Computed values

Li2PdIn (space group No. 216) was studied in PET-MAD-S 1.6 (machine-learned potential) (remark: without LO-TO splitting), where its maximum zone-center phonon frequency (no LO-TO splitting) equals 377 cm⁻¹.
MgCuAl4O8 (space group No. 216) was studied in SevenNet-0 (machine-learned potential) (remark: without LO-TO splitting), where its maximum zone-center phonon frequency (no LO-TO splitting) equals 718 cm⁻¹.
Within PET-OMat-S+D3(BJ) (machine-learned potential), HgZnS2 (space group P3m1) (remark: without LO-TO splitting) is found to have a maximum zone-center phonon frequency (no LO-TO splitting) of 335 cm⁻¹.
CaHgOS (space group P63mc) was studied in SevenNet-0 (machine-learned potential) (remark: without LO-TO splitting), where its maximum zone-center phonon frequency (no LO-TO splitting) equals 463 cm⁻¹.
Within MACE-MPA-0 (machine-learned potential), LuGa2AlO6 (space group No. 146) (remark: without LO-TO splitting) is found to have a maximum zone-center phonon frequency (no LO-TO splitting) of 663 cm⁻¹.
Within PBE, Ba2SnTiO6 (space group No. 25) (remark: without LO-TO splitting) is found to have a maximum zone-center phonon frequency (no LO-TO splitting) of 654 cm⁻¹.
Al2NP (space group No. 115) ((110) in-plane biaxial strain of +1.6%) was studied in PET-OMAD-S (machine-learned potential) (remark: without LO-TO splitting), where its maximum zone-center phonon frequency (no LO-TO splitting) equals 542 cm⁻¹.
NaSrGa6 (space group No. 123) was studied in MACE-MPA-0 (machine-learned potential) (remark: without LO-TO splitting), where its maximum zone-center phonon frequency (no LO-TO splitting) equals 220 cm⁻¹.
In experiments on CdTe (F-43m), the highest zone-centre phonon is 141 cm⁻¹ (Raman scattering). Within r2SCAN, hexagonal CdTe (space group No. 186) (remark: without LO-TO splitting) is found to have a maximum zone-center phonon frequency (no LO-TO splitting) of 143 cm⁻¹.
Within rev-vdW-DF2, rock-salt TaC (remark: without LO-TO splitting) is found to have a maximum zone-center phonon frequency (no LO-TO splitting) of 550 cm⁻¹.
cubic perovskite CsCdF3 (space group Pm-3m) (+2% uniaxial strain along [110], other dimensions held) was studied in PET-MAD-S 1.6+D3(BJ) (machine-learned potential) (remark: without LO-TO splitting), where its maximum zone-center phonon frequency (no LO-TO splitting) equals 387 cm⁻¹.
Within Stillinger-Weber (force field), ordered Cd0.75Zn0.25S (space group No. 215) (+1% biaxial (001) strain at constant perpendicular cell length) (remark: without LO-TO splitting) is found to have a maximum zone-center phonon frequency (no LO-TO splitting) of 411 cm⁻¹.
Within PBEsol, ordered W0.5Mo0.5 (space group No. 65) ((100) in-plane biaxial strain of -2%) (remark: without LO-TO splitting) is found to have a maximum zone-center phonon frequency (no LO-TO splitting) of 275 cm⁻¹.
Cs2PbO3 (space group No. 36) (pressurized to 2 GPa) was studied in PBEsol (remark: without LO-TO splitting), where its maximum zone-center phonon frequency (no LO-TO splitting) equals 586 cm⁻¹.
CuAu-ordered AlGaAs2 (space group P-4m2) was studied in PBE+D4 (remark: without LO-TO splitting), where its maximum zone-center phonon frequency (no LO-TO splitting) equals 374 cm⁻¹.
Cd2AsCl (space group No. 156) ((0001) in-plane biaxial strain of -3.6%) was studied in PBE (remark: without LO-TO splitting), where its maximum zone-center phonon frequency (no LO-TO splitting) equals 231 cm⁻¹.
YbMnO2 (space group No. 166) was studied in PET-OMat-S (machine-learned potential) (remark: not the ground state; without LO-TO splitting), where its maximum zone-center phonon frequency (no LO-TO splitting) equals 335 cm⁻¹.
Within SevenNet-l3i5 (machine-learned potential), ordered Sn0.5Si0.5O2 (space group No. 65) ((010) in-plane biaxial strain of -0.5%) (remark: without LO-TO splitting) is found to have a maximum zone-center phonon frequency (no LO-TO splitting) of 810 cm⁻¹.
Within PBE, Na2AuP (space group No. 63) (+1% [001] uniaxial strain, lateral dimensions fixed) (remark: without LO-TO splitting) is found to have a maximum zone-center phonon frequency (no LO-TO splitting) of 328 cm⁻¹.
Within PBE, ordered ZnS0.5Se0.5 (space group No. 31) (remark: without LO-TO splitting) is found to have a maximum zone-center phonon frequency (no LO-TO splitting) of 299 cm⁻¹.
CdSiSb2 (space group No. 123) was studied in SevenNet-0 (machine-learned potential) (remark: without LO-TO splitting), where its maximum zone-center phonon frequency (no LO-TO splitting) equals 158 cm⁻¹.
AlB2-type HfB2 (space group No. 191) (-1.5% uniaxial deformation along [0001]) was studied in PBE (remark: without LO-TO splitting), where its maximum zone-center phonon frequency (no LO-TO splitting) equals 790 cm⁻¹.
Within GFN1-xTB (tight binding), NiSi2 (space group Fm-3m) (+3% uniaxial strain along [001], other dimensions held) (remark: without LO-TO splitting) is found to have a maximum zone-center phonon frequency (no LO-TO splitting) of 171 cm⁻¹.
In the lab, TiO2 (rutile, P42/mnm) at ambient pressure shows a highest zone-centre phonon of 826 cm⁻¹ (Raman-active B2g mode). rutile TiO2 (space group P42/mnm) (at 12 GPa) was studied in PBE (remark: without LO-TO splitting), where its maximum zone-center phonon frequency (no LO-TO splitting) equals 831 cm⁻¹.
ordered Mo0.5W0.5S2 (space group No. 187) (+1% biaxial (0001) strain at constant perpendicular cell length) was studied in PET-OMat-S+D3(BJ) (machine-learned potential) (remark: without LO-TO splitting), where its maximum zone-center phonon frequency (no LO-TO splitting) equals 457 cm⁻¹.
Within PET-OMat-S (machine-learned potential), CsCl-type LiAg (space group No. 221) (-2% uniaxial deformation along [110]) (remark: without LO-TO splitting) is found to have a maximum zone-center phonon frequency (no LO-TO splitting) of 313 cm⁻¹.
Within SevenNet-0 (machine-learned potential), HfTiW2Si4 (space group No. 25) (remark: without LO-TO splitting) is found to have a maximum zone-center phonon frequency (no LO-TO splitting) of 430 cm⁻¹.
tetragonal ZrOS (+2% uniaxial deformation along [110]) was studied in PBEsol (remark: without LO-TO splitting), where its maximum zone-center phonon frequency (no LO-TO splitting) equals 574 cm⁻¹.
Within SevenNet-0 (machine-learned potential), ordered Ta0.8Nb0.2C (space group No. 166) (remark: without LO-TO splitting) is found to have a maximum zone-center phonon frequency (no LO-TO splitting) of 611 cm⁻¹.
Within optB88-vdW, half-Heusler HfNiSn (remark: without LO-TO splitting) is found to have a maximum zone-center phonon frequency (no LO-TO splitting) of 202 cm⁻¹.
Within MACE-MPA-0 (machine-learned potential), Hf5ZrN6 (space group No. 187) (remark: without LO-TO splitting) is found to have a maximum zone-center phonon frequency (no LO-TO splitting) of 588 cm⁻¹.
Within PBE, chalcopyrite ZnSnAs2 (remark: without LO-TO splitting) is found to have a maximum zone-center phonon frequency (no LO-TO splitting) of 224 cm⁻¹.